First-principles data

TM gives Mg2Zn3Se3Te2 (R3m) a hole mass (harmonic mean over directions) of 0.372 m_e.
hybrid DFT (HSE06) predicts that CuBS2 (P21) (-0.75% strain applied along the [001] axis) has a longest distance from Cu to its first shell of neighbours of 2.752 Å and a mean transverse strain of 0.091 %.
DFT (PBEsol) predicts that Ba3Sc2Cr2As2O5 (I4/mmm) (-3% (100) biaxial strain, out-of-plane dimension fixed) (remark: doubtful: two programs disagree under PBEsol) has an energy relative to the unstrained cell of 21.00 meV/atom.
PET-OMAD-S (machine-learned potential) predicts that Cd3Zn (Fm-3m) has an energy of formation of 0.1 eV/atom.
SOGGA predicts that TiMoAs2 (Pmc21) (-1% strain applied along the [001] axis) has a volume of 16 Å³/atom.
HSEsol gives CoPtPd2Si5 (P3m1) a calculated band gap of 0.0 eV.
DFT (PBEsol) predicts that ferroelectric LiTaO3 (R3c) has an elastic constant C33 of 276.0 GPa, an elastic constant C44 of 97.94 GPa, a Poisson's ratio (Hill average) of 0.219, a longitudinal speed of sound in a polycrystal of 5.846 km/s, a transverse speed of sound in a polycrystal of 3.507 km/s and an elastic Debye temperature of 527.1 K. In experiments on it, the C33 is 271 GPa (single crystal, 298 K, constant electric field), the C44 is 94 GPa (single crystal, 298 K, constant field), the Poisson's ratio is 0.207 (trigonal, 298 K, Hill average of measured adiabatic single-crystal elastic constants), the longitudinal speed of sound is 6.19 km/s (acoustic velocity for backward Brillouin scattering), the transverse speed of sound is 3.514 km/s (trigonal, 298 K, Hill average of measured adiabatic single-crystal elastic constants) and the Debye temperature is 452 K (single crystal, diffraction).
r2SCAN+D3(BJ) predicts that C5H16N2O10P2 (P-1) (under 2 GPa pressure) (remark: doubtful: the cell isn't fully relaxed) has a volume of 8 Å³/atom. In the lab, C5H16N2O10P2 (P-1) at ambient pressure shows a volume of 8.76 Å³/atom (193 K, diffraction).